Within PBEsol, Mg2TaPt3 (P4/mmm) is found to have an electrical resistivity at 300 K of 9.2 uOhm cm.
Within r2SCAN, TlKS2 (#140) is found to have an average volume per atom of 26.4 A^3/atom.
Within r2SCAN+D3(BJ), β-beryllia (under uniaxial strain of +3% in the [100] direction) is found to have an elastic strain energy of 5.628 meV per atom and a uniaxial stress (+ tensile, − compressive) of 8.671 GPa.
Experimentally, SrGeO3 (C2/c) has a volume of 15.91 Å³/atom (293 K, diffraction). Within GAM, cubic perovskite strontium germanate is found to have an average volume per atom of 11.7 A^3/atom.
Within HSE03, BeCu2SiS4 (I-42m) is found to have a calculated minimum direct band gap of 2.626 eV.
LaCaNaBr6 (#143) was studied in PBEsol, where its static dielectric constant ε_0 equals 11.5.
Within HSE06, nickel carbodiimide (NiCN2) (#187) (external pressure of 16 GPa) is found to have a maximum local spin moment of 1.496 μB.
ZnMgLi2N2 (#160) ([11-20], [1-100] shear strain component = +4.5%) was studied in WC, where its calculated E_gap equals 1.32 eV.
InAg2Ta (#10) was studied in r2SCAN, where its average DOS within approximately ±0.2 eV of the Fermi level equals 0.507 states/eV per atom, its Fermi velocity averaged over the Fermi surface equals 4.013 10⁵ m/s, its direction-averaged Drude plasma frequency equals 4.308 eV and its directionally averaged resistivity–mean free path product equals 14.97 10⁻¹⁶ Ω m².
Within optPBE-vdW, ZnInAl (P4/nmm) is found to have an average volume per atom of 20.5 A^3/atom.
NiSrSiN (#129) was studied in r2SCAN+rVV10, where its calculated E_gap equals 0.00 eV.
CsAg3Se2 (P-3m1) was studied in PBEsol, where its harmonic mean of the directional hole effective masses equals 0.514 mₑ, its isotropic shear modulus μ (Hill approximation) equals 7.57 GPa, its Young's modulus (Voigt–Reuss–Hill average) equals 18.88 GPa, its c11 equals 34.04 GPa and its c12 equals 11.34 GPa.
SiGeO4 (Cm) was studied in r2SCAN+D3(BJ)-ATM, where its average volume per atom equals 16.1 A^3/atom.
HfWZr2C4 (Pmmm) was studied in optPBE-vdW, where its average volume per atom equals 12.3 A^3/atom.
Within LDA (VWN), CaLa2InN (P4/mmm) is found to have an average DOS within approximately ±0.4 eV of the Fermi level of 0.557 states/eV per atom.
Within SevenNet-l3i5 (machine-learned potential), Co2MgP2 (#139) is found to have an average volume per atom of 12.8 A^3/atom.
Within LDA, ScTaO4 (I-4m2) is found to have a formation energy from the elements of -3.71 eV atom⁻¹.
GaTi4N2S (#187) was studied in PBEsol (remark: without LO-TO splitting), where its highest phonon wavenumber at q = 0 (without LO–TO splitting) equals 600 cm-1.
As measured, InAg2Li (Fm-3m) has a volume of 17.72 Å³/atom (diffraction). Within PET-MAD-S 1.6 (machine-learned potential), Heusler InAg2Li (#225) is found to have an average volume per atom of 17.9 A^3/atom.
Within HSE06, In2B4As3Sb3 (P3m1) is found to have a formation energy from the elements of 0.22 eV atom⁻¹.
MnCu2I4 (#121) (constrained to the Cu2CoI4 lattice) was studied in TASK, where its maximum local spin moment equals 4.496 μB.
SnCaSc2O6 (#146) was studied in LDA, where its formation energy from the elements equals -3.29 eV atom⁻¹.
Cu2SrSi2 (#139) was studied in HLE17, where its calculated E_gap equals 0.00 eV.
Within WC, CaPdP2O6 (R3) is found to have a formation energy from the elements of -1.85 eV atom⁻¹.
Within LDA, AlScN2 (#164) (remark: doubtful: it includes the strain energy of another functional's geometry) is found to have a formation energy from the elements of -1.92 eV atom⁻¹.
Zn3Cd2Se3Te2 (#160) (under biaxial strain of -0.5% in the (11-20) plane) was studied in PBEsol, where its average volume per atom equals 26.7 A^3/atom.
Ga2PtPdCa (#119) (constrained to the CaPdCuGa2 lattice) was studied in r2SCAN-L, where its average DOS within approximately ±0.2 eV of the Fermi level equals 0.494 states/eV per atom.
Within PBEsol, Cd6S2TeSe3 (#8) is found to have an isotropic shear modulus μ (Hill approximation) of 15.66 GPa, a Young's modulus (Voigt–Reuss–Hill average) of 42.69 GPa, a Γ-point frequency of the computational cell's topmost phonon branch of 268.5 cm-1, a ΔE_mix vs. P3m1 Cd3STe2 and P3m1 Cd3SSe2 of 5.335 meV per atom, a ν (Hill average) of 0.363 and an isotropic aggregate V_P of 3.650 km s⁻¹.
ZnMgCdTe3 (#9) was studied in PET-OMat-S (machine-learned potential), where its transverse sound velocity v_t of the polycrystalline aggregate equals 1.788 km s⁻¹ and its Debye temperature derived from elastic moduli equals 185.0 K.
Within r2SCAN, NbZrB4 (#51) (superlattice period 2 + 2) is found to have an electrical resistivity at 300 K of 14.1 uOhm cm.
isoferroplatinum (Pt3Fe) was studied in vdW-DF-cx (remark: not the ground state), where its calculated E_gap equals 0.00 eV.
Within optPBE-vdW, ZnCdTe2 (#156) (constrained to the MgZnTe2 lattice) is found to have a calculated E_gap of 0.62 eV.